DFT results

rutile SnO2 (P42/mnm) by PBE (remark: doubtful: it includes the strain energy of another functional's geometry) → enthalpy of formation -1.42 eV/atom [experimental value: formation enthalpy -577.63 kJ/mol (tetragonal, 298 K)]
ZrTiSi4 (P2/c) by AM05 (remark: doubtful: it includes the strain energy of another functional's geometry) → enthalpy of formation -0.68 eV/atom
TiO$_{2}$ (No. 154), (0001) in-plane biaxial strain of -1.6% by GFN1-xTB (tight binding) (remark: without LO-TO splitting) → top zone-centre optical mode 853 cm⁻¹ [experimental value: unstrained TiO2 (P42/mnm): highest zone-centre phonon 828 cm⁻¹ (300 K, polarised Raman)]
HfRuWN$_{3}$ (No. 107) by PBEsol → density of states within about 0.2 eV of the Fermi energy 0.517 states/eV per atom
Ga3TeSeS, two-dimensional crystal, biaxial strain ε_∥ = +3% by PBEsol → valence band maximum below the vacuum level 5.57 eV
InGa$_{3}$O$_{6}$ (No. 8), +2.25% strain applied along the [010] axis by PBE → cell length a 12.65 Å, lattice parameter b 3.249 Å, unit cell dimension c 6.005 Å, density 5.799 g cm⁻³, ⟨d$_{NN}$⟩ 1.913 Å, minimum first-shell coordination distance d$_{min}$ of O 1.844 Å
zinc-blende ZnSe (F-43m) by r2SCAN → K$_{0}$ 66 GPa [experimental value: bulk modulus 59.5 GPa (cubic, single crystal, 298 K, from single-crystal elastic constants at constant E)]
Ba2SnGeS4, sheet by HSE06@PBE → calculated E$_{g}$^dir 0.832 eV